formula	symmetry	case	method	remark	top zone-centre optical mode [cm⁻¹]	expt.
rock-salt LuBi	-	[111] axis strained uniaxially by -0.8%	DFT-PBEsol	without LO-TO splitting	121	-
GeSi3	P3m1	-	DFT-PBE	without LO-TO splitting	481	Si0.75Ge0.25 (diamond-type random alloy, Fd-3m): highest zone-centre phonon 502 cm⁻¹ (film, 300 K, Raman scattering)
LiMg2Pt	Fm-3m	+1% biaxial strain in the (001) plane	DFT-PBEsol	without LO-TO splitting	366	-
SnO2	Fd-3m, no. 227	-	DFT-PBEsol	without LO-TO splitting	953	SnO2 (rutile, P42/mnm): highest zone-centre phonon 777 cm⁻¹ (single crystal, B2g mode)